Simulation summary

Cd5Se3Te2 [R3m], +1.5% uniaxial deformation along [0001] by HSE06 => computed band gap 0.92 eV; vs expt.: CdSe0.6Te0.4 (hexagonal, P63mc): band gap = 1.55 eV (film, optical absorption)
tellurium dioxide [P212121] by B1WC => computed band gap 4.20 eV; vs expt.: TeO2 (α, P41212): optical gap = 3.75 eV
NiAs-type magnesium selenide, +3% equibiaxial strain in (0001), other strain components zero by HSE12 => computed band gap 3.16 eV; vs expt.: unstrained MgSe (zinc blende, F-43m): band gap = 4.05 eV (300 K)
Ga3AlP4 [P-4m2] by DD-r2SCANH+SOC => computed band gap 2.40 eV
MgCdZnO3 [R3m] by GW (G0W0@r2SCAN) => computed band gap 1.98 eV
ZrSi5N8 [R-3m] by DD-RSH-CAM => computed band gap 3.50 eV
chalcopyrite magnesium silicon phosphide, under uniaxial strain of +2% in the [110] direction, other dimensions fixed by PBEsol => computed band gap 1.15 eV; vs expt.: unstrained MgSiP2 (I-42d): band gap = 2.2 eV
TaW2Mo2C5 [P3m1] by HISS => computed band gap 0.00 eV
BeCN2 [I-4m2], +1.5% biaxial strain in the (001) plane by optB86b-vdW => computed band gap 3.69 eV
GeN3Cl [P21/m], at the lattice parameters of PbN3Cl by HSE06 => computed band gap 2.75 eV
germanium telluride [Pnma] by rVV10 => computed band gap 0.64 eV; vs expt.: GeTe (amorphous): optical gap = 0.7 eV (298 K, Tauc gap)
MgCd2Zn3Te6 [P3m1] by HSE06 => computed band gap 1.76 eV
MgBeSi2As4 [I-4] by SCAN0 => computed band gap 2.60 eV
PbMg2ZnSeTe3 [Amm2] by vdW-DF3-opt1 => computed band gap 0.00 eV
Mg3Zn2O5 [I4/mmm] by MS2 => computed band gap 2.29 eV
TiNbRu2 [P4/mmm], +3.6% shear, axes [100] and [001] by HSE06 => computed band gap 0.00 eV
copper metasilicate [Pmma], -3% uniaxial deformation along [010] by rev-vdW-DF2+U (remark: not the ground state) => computed band gap 1.80 eV; vs expt.: unstrained CuSiO3 (dehydrated dioptase, R-3): band gap = 3.52 eV (powder, 300 K, UV-VIS reflectance)
TaTi2C2N [P3m1] by LDA => computed band gap 0.00 eV
Y2HfZrSb2 [Immm] by PBEsol => computed band gap 0.00 eV
rock-salt BaSe [Fm-3m] by WC => computed band gap 1.84 eV; vs expt.: band gap = 3.6 eV
silica [Ima2] by PBEsol => computed band gap 5.72 eV; vs expt.: SiO2 (hexagonal, P3121): band gap = 8.9 eV (direct)
CuAlS2 [P63/mmc], +2.4% uniaxial strain along [11-20] by r2SCANh => computed band gap 2.37 eV; vs expt.: unstrained CuAlS2 (I-42d): band gap = 3.5 eV (optical absorption and thermoreflectance)
In4SSeTe4 [Pm] by LDA => computed band gap 0.00 eV
MgZr2Ir3 [P4/mmm] by r2SCAN+D3(BJ)-ATM => computed band gap 0.00 eV
MgLa2TiO6 [C2/m] by r2SCAN0 => computed band gap 6.13 eV
MnRh2Sn [I4/mmm] by revTPSS => computed band gap 0.00 eV
Hf3PtS3Se5 [P3m1] by LDA => computed band gap 0.27 eV
V3HfCN3 [I4mm], at the lattice parameters of Ti3HfCN3 by HSE06 => computed band gap 0.00 eV
Zn4SeS3Br4 [P1] by r2SCAN => computed band gap 2.34 eV
Rb2PtH4 [I4/mmm], at the lattice parameters of K2PtH4 by HSE06 => computed band gap 3.75 eV
In4PAsSb2 [Pmm2], +0.5% (001) biaxial strain by optPBE-vdW => computed band gap 0.00 eV
PS2 [C2/m] by TASK => computed band gap 1.30 eV